{"formula": "Ba2TcSe4", "sg": "I4/mmm", "case": "(100) biaxial strain, ε∥ = +2.4%, ε⊥ = 0", "xc": "vdW-DF-cx", "density of states within about 0.2 eV of the Fermi energy [states/eV per atom]": 0.681}
{"formula": "Ca2Ni4AgP3", "sg": "P-4m2", "xc": "r²SCAN+rVV10", "remark": "doubtful", "density of states within about 0.2 eV of the Fermi energy [states/eV per atom]": 0.480}
{"formula": "delafossite CuAlO2", "sg": "R-3m", "case": "uniaxial ε_[0001] = +2%, ε⊥ = 0", "xc": "LAK", "remark": "doubtful", "direction-averaged hole mass mh (harmonic mean) [m_e]": 2.243, "experimental value": "unstrained CuAlO2 (delafossite 3R, R-3m): hole mass 0.9 m_e (single crystal, in the basal plane, 300 K, ARPES)"}
{"formula": "Al6Si5", "sg": "R-3c", "case": "at p = 20 GPa", "xc": "DFT-r2SCAN", "direction-averaged hole mass mh (harmonic mean) [m_e]": 0.348}